Computed values

Within GFN1-xTB (tight binding), willemite-II N4Si3 is found to have a bulk modulus of 216 GPa. In the lab, N4Si3 (P63/m) shows a bulk modulus of 259 GPa (single crystal, from elastic constants measured by Brillouin scattering).

Within GW (G0W0 from PBE), cubic NaTaO3 [Pm-3m] (+1% biaxial strain in the (001) plane) is found to have a calculated band gap of 3.50 eV. Experiment gives NaTaO3 (perovskite) a band gap of 4.0 eV (undoped photocatalyst).

Bi3Sb [Pm] (+0.75% uniaxial strain along [001]) was studied in PBE+D3, where its energy relative to the unstrained cell equals 0.291 meV/atom and its uniaxial stress, positive in tension equals 0.385 GPa.

Within HSE06, Sn3As4 [P-43m] is found to have a calculated band gap of 1.02 eV.

Within LDA, the molybdenum tungsten sulfide Mo3WS8 [#44] (+0.5% uniaxial deformation along [100]) (remark: doubtful) is found to have a mean electron effective mass of 0.54 m_e.

As3Ga4In4P5 [#8] (Cm atomic arrangement with 58% mixed pairs) was studied in HSE06@PBE, where its calculated smallest direct gap equals 0.917 eV.

the cesium vanadium lead bromide Cs2VPbBr6 [#225] was studied in revPBE, where its volume equals 37.3 Å³/atom.

the hafnium manganese oxide HfMn5O6 [#174] was studied in PBEsol (remark: not the ground state), where its volume equals 10.9 Å³/atom.